Compound & Symmetry & Functional & Remark & E$_{form}$ [eV atom⁻¹] & measured \\
\hline
hexagonal RbC$_8$ & P6/mmm, No. 191 & DFT (LDA) & - & -0.06 & RbC8 (Fddd): formation enthalpy -0.0559 eV/atom (from graphite and excess metal) \\
monoclinic W$_2$Nb$_2$S$_7$Se & Pm, No. 6 & DFT-r2SCAN & doubtful: it includes the strain energy of another functional's geometry & -0.97 & - \\
rhombohedral Bi$_2$Te$_3$ & R$\bar{3}$m, No. 166 & PET-MAD-S 1.6+D3(BJ) (machine-learned potential) & - & -0.29 & formation enthalpy -79.21 kJ/mol (powder, 298 K, EMF of concentration cells) \\
rhombohedral NbTaLi$_2$O$_6$ & R3, No. 146 & LAK & doubtful: it includes the strain energy of another functional's geometry & -2.91 & - \\